First-principles data

1. Y<sub>2</sub>Au<sub>2</sub>Al (Cmmm, #65): DFT (PBEsol) wavenumber of the lowest-lying optical phonon at the Brillouin zone centre (negative if imaginary) 70.35 cm⁻¹
2. Al<sub>4</sub>NPAs<sub>2</sub> (P-42m, #111): GFN1-xTB (tight binding) wavenumber of the lowest-lying optical phonon at the Brillouin zone centre (negative if imaginary) 74.51 cm⁻¹
3. ordered Sc<sub>0.4</sub>Ga<sub>0.2</sub>Al<sub>0.4</sub>N (R-3m, #166): PET-MAD-S 1.6 (machine-learned potential) wavenumber of the lowest-lying optical phonon at the Brillouin zone centre (negative if imaginary) 110.1 cm⁻¹, κ<sub>lat</sub> ⊥ c at 300 K 10.94 W/mK
4. ordered Sn<sub>0.5</sub>Ge<sub>0.5</sub>O<sub>2</sub> (Pmn2<sub>1</sub>, #31): r2SCAN meta-GGA wavenumber of the lowest-lying optical phonon at the Brillouin zone centre (negative if imaginary) 122.9 cm⁻¹, orientation-averaged phonon thermal conductivity at 300 K 22.67 W/mK, directionally averaged lattice thermal conductivity at 300 K without isotope scattering 23.42 W/mK
5. Zr<sub>2</sub>NbCo<sub>2</sub> (Immm, #71): HSE06 hybrid DFT wavenumber of the lowest-lying optical phonon at the Brillouin zone centre (negative if imaginary) 116.8 cm⁻¹
6. MgZnTe2 (Pmc21), +2.4% biaxial strain in the (100) plane, other dimensions held: r2SCAN meta-GGA wavenumber of the lowest-lying optical phonon at the Brillouin zone centre (negative if imaginary) 42.51 cm⁻¹, ε<sub>∞</sub> (isotropic average) 6.180, orientationally averaged refractive index in the long-wavelength limit 2.486
7. rocksalt lead(II) sulfide, -0.5% uniaxial strain along [110]: DFT-LDA wavenumber of the lowest-lying optical phonon at the Brillouin zone centre (negative if imaginary) 79.73 cm⁻¹
8. sodium indate (R-3m, #166): r2SCAN meta-GGA wavenumber of the lowest-lying optical phonon at the Brillouin zone centre (negative if imaginary) 153.3 cm⁻¹, ε<sub>∞</sub> (isotropic average) 3.577, orientationally averaged refractive index in the long-wavelength limit 1.891, refractive index difference n<sub>e</sub> − n<sub>o</sub> -0.215
9. TiIr (P4/mmm, #123): r2SCAN meta-GGA wavenumber of the lowest-lying optical phonon at the Brillouin zone centre (negative if imaginary) 188.4 cm⁻¹
10. purple gold (AuAl<sub>2</sub>), +2.4% biaxial strain in the (001) plane, other dimensions held: EAM (force field) wavenumber of the lowest-lying optical phonon at the Brillouin zone centre (negative if imaginary) 144.8 cm⁻¹
11. ZrNbIn (I4mm, #107): DFT (PBEsol) wavenumber of the lowest-lying optical phonon at the Brillouin zone centre (negative if imaginary) 157.6 cm⁻¹
12. Ti<sub>4</sub>C<sub>2</sub>GeAl (P-6m2, #187): SevenNet-l3i5 (machine-learned potential) wavenumber of the lowest-lying optical phonon at the Brillouin zone centre (negative if imaginary) 75.02 cm⁻¹
13. LaPtSn (P-6m2, #187), -3.6% biaxial strain in the (11-20) plane, other dimensions held: HSEsol wavenumber of the lowest-lying optical phonon at the Brillouin zone centre (negative if imaginary) 91.81 cm⁻¹
14. SrCu<sub>2</sub> (P6/mmm, #191): BEEF-vdW wavenumber of the lowest-lying optical phonon at the Brillouin zone centre (negative if imaginary) 113.7 cm⁻¹
15. Nb<sub>3</sub>B<sub>4</sub> (Immm, #71), -2.4% biaxial strain in the (100) plane: HISS wavenumber of the lowest-lying optical phonon at the Brillouin zone centre (negative if imaginary) 211.6 cm⁻¹
16. C<sub>3</sub>BrN (P2<sub>1</sub>/m, #11), on the lattice of C3ClN: r2SCAN+D3(BJ) (remark: doubtful: it relaxed to a cell whose proportions differ from the given one's by over 8%) wavenumber of the lowest-lying optical phonon at the Brillouin zone centre (negative if imaginary) 50.57 cm⁻¹
17. FrCsTiCl<sub>6</sub> (F-43m, #216): HSE06 hybrid DFT wavenumber of the lowest-lying optical phonon at the Brillouin zone centre (negative if imaginary) 38.86 cm⁻¹
18. Sn3Pb5O12 (P1), -0.5% biaxial strain in the (001) plane: DFT (PBEsol) wavenumber of the lowest-lying optical phonon at the Brillouin zone centre (negative if imaginary) 43.62 cm⁻¹
19. KCaI<sub>2</sub>Br (P1, #1), +3% biaxial strain in the (001) plane: r2SCAN meta-GGA wavenumber of the lowest-lying optical phonon at the Brillouin zone centre (negative if imaginary) 33.48 cm⁻¹, ε<sub>∞</sub> (isotropic average) 2.856, orientationally averaged refractive index in the long-wavelength limit 1.690
20. titanium digermanide (P6<sub>2</sub>22, #180): DFT (PBEsol) wavenumber of the lowest-lying optical phonon at the Brillouin zone centre (negative if imaginary) 103.0 cm⁻¹
21. L12 TiNi<sub>3</sub> (Pm-3m, #221): DFT-LDA wavenumber of the lowest-lying optical phonon at the Brillouin zone centre (negative if imaginary) 215.1 cm⁻¹
22. Pd5GeP (P4/mmm): SevenNet-0 (machine-learned potential) wavenumber of the lowest-lying optical phonon at the Brillouin zone centre (negative if imaginary) 47.31 cm⁻¹
23. ordered In<sub>0.625</sub>Al<sub>0.375</sub>As (Cm, #8): r2SCAN meta-GGA wavenumber of the lowest-lying optical phonon at the Brillouin zone centre (negative if imaginary) 40.31 cm⁻¹
24. CaLa<sub>2</sub>GeN (P4/mmm, #123): PET-MAD-S 1.6 (machine-learned potential) wavenumber of the lowest-lying optical phonon at the Brillouin zone centre (negative if imaginary) 52.93 cm⁻¹
25. InYCu<sub>4</sub> (F-43m, #216): MACE-MPA-0 (machine-learned potential) wavenumber of the lowest-lying optical phonon at the Brillouin zone centre (negative if imaginary) 96.32 cm⁻¹
26. La<sub>2</sub>ZnCu<sub>3</sub> (Pmm2, #25): PET-OMat-S (machine-learned potential) wavenumber of the lowest-lying optical phonon at the Brillouin zone centre (negative if imaginary) 61.73 cm⁻¹
27. fluorite cerium dioxide, +4.5% shear strain between [001] and [110]: PBEsol+D4 wavenumber of the lowest-lying optical phonon at the Brillouin zone centre (negative if imaginary) 274.1 cm⁻¹, ε<sub>∞</sub> (isotropic average) 7.690, orientationally averaged refractive index in the long-wavelength limit 2.773 [experiment: unstrained CeO2 (Fm-3m): electronic permittivity = 5.31 (single crystal, transmissivity and reflectivity); unstrained CeO2 (cubic, Fm-3m): refractive index = 2.2 (at 5000 nm)]
28. Mo<sub>6</sub>PtRh (Pm-3, #200): DFT (PBEsol) wavenumber of the lowest-lying optical phonon at the Brillouin zone centre (negative if imaginary) 102.8 cm⁻¹
29. trigonal TiZrHfS6 (P3m1): r2SCAN+D3(BJ) wavenumber of the lowest-lying optical phonon at the Brillouin zone centre (negative if imaginary) 23.15 cm⁻¹
30. 2H-tin(IV) sulfide (P-3m1, #164), -1.6% biaxial strain in the (10-10) plane: DFT-LDA wavenumber of the lowest-lying optical phonon at the Brillouin zone centre (negative if imaginary) 199.9 cm⁻¹
31. Mn2AlGe (I4mm), +2% uniaxial strain along [110]: DFT (PBEsol) wavenumber of the lowest-lying optical phonon at the Brillouin zone centre (negative if imaginary) 106.8 cm⁻¹
32. SnPt<sub>3</sub>Se<sub>8</sub> (C2/m, #12): r2SCAN+D3(BJ) wavenumber of the lowest-lying optical phonon at the Brillouin zone centre (negative if imaginary) 25.76 cm⁻¹